DFT results

When AlAs (F-43m) is measured, the volume is 22.67 Å³/atom (diffraction).
Q: What does DFT (PBEsol) give for wurtzite AlAs in P63mc?
A: The volume is 23 Å³/atom.

Task: estimate the SevenNet-0 (machine-learned potential) result for rhombohedral ZnHfO3 in R3c.
Answer: volume 12 Å³/atom